DFT (r2SCAN) run on Ca5Sb2Te2 (Cmce, No. 64) finished: formation energy per atom = -1.51 eV/atom
r2SCAN+U run on CaCoOTe (P6_3mc, No. 186) finished: bulk modulus K = 55 GPa
DFT (r2SCAN) run on Ba3ScN3 (P6_3/m, No. 176) finished: mass density = 4.78 g/cm3, formation energy ΔEcp relative to the most competing phases = 298 meV per atom, E_coh = 4.28 eV/atom
DFT (r2SCAN) run on Mg18Zn8MnO27 (R-3m, No. 166) (remark: the magnetic order is undecided) finished: net spin moment = 0.09 μB/atom
DFT (r2SCAN) run on HfZr15O32 (I-42m, No. 121) finished: net spin moment = 0.00 μB/atom
r2SCANh run on Au8Sc7RhS16 (R-3m, No. 166) finished: net spin moment = 0.00 μB/atom
r2SCAN+rVV10 run on Ag4TeSe2 (P1, No. 1) finished: shear modulus = 12 GPa, Young's modulus E = 33 GPa
hybrid DFT (HSE06) run on Mg2InSbN4 (Pmn2_1, No. 31) finished: calculated energy gap = 2.29 eV
r2SCAN+U run on SrV10O15 (Cmce, No. 64), neutral vanadium vacancy, V-rich chemical potentials finished: formation energy E_f = 1.59 eV
r2SCAN+U run on dittmarite-type KMnPO4·H2O finished: maximum local magnetic moment = 4.21 μ_B, saturation magnetic polarisation Js = 0.00 T, energy gain of the FM state over the most stable alternative spin configuration = -9 meV per magnetic atom
DFT (r2SCAN) run on BiMn2O5 (Pbam, No. 55) finished: equilibrium crystal shape (ECS) flatness = 1.09, sphericity (Wulff construction) = 0.892
DFT (r2SCAN) run on BaPd2Au3(21-31) surface (P6/mmm, No. 191) finished: surface energy γ = 1.06 J/m²
r2SCAN+rVV10 run on VWSe4 (P-6m2, No. 187) finished: atomic volume = 20.6 Å3/atom
DFT (r2SCAN) run on HfAl4C4 (P-3m1, No. 164), single phosphorus impurity atom finished: C-site substitutional solution enthalpy of P = -0.56 eV, solution energy of P on the C site at saturation = 0.55 eV, P_C defect relaxation volume ΔV_rel = 12.0 Å³
DFT-PBEsol run on ZrTiN2 (R-3m, No. 166) finished: bulk modulus K = 277 GPa
r2SCAN+rVV10 run on InSbSi2Te6(0001) surface (P312, No. 149) finished: surface energy γ = 0.14 J/m²
r2SCAN+rVV10 run on Cs2RbAs2Cl9 (P-3m1) finished: formation energy per atom = -1.59 eV/atom
hybrid DFT (HSE06) run on SrBiO3 (P21/c) finished: calculated minimum direct energy gap = 2.02 eV
DFT (r2SCAN) run on TlCaF3 (R3m) finished: shear modulus = 23 GPa, Young's modulus E = 61 GPa
DFT (r2SCAN) run on rutile hafnia finished: atomic volume = 12.6 Å3/atom [experiment: HfO2 (P21/c): volume = 11.53 Å³/atom (diffraction)]
DFT (r2SCAN) run on B1 yttrium mononitride finished: shear modulus = 129 GPa, Young's modulus E = 308 GPa
DFT (r2SCAN) run on Y3GaSi3 (Imm2) finished: bulk modulus K = 92 GPa
DFT (r2SCAN) run on Ca3BN3 (P4/mmm, No. 123) finished: bulk modulus K = 88 GPa
DFT (r2SCAN) run on Gd7LuGa8O24(120) surface (Cm, No. 8) finished: surface energy γ = 1.39 J/m²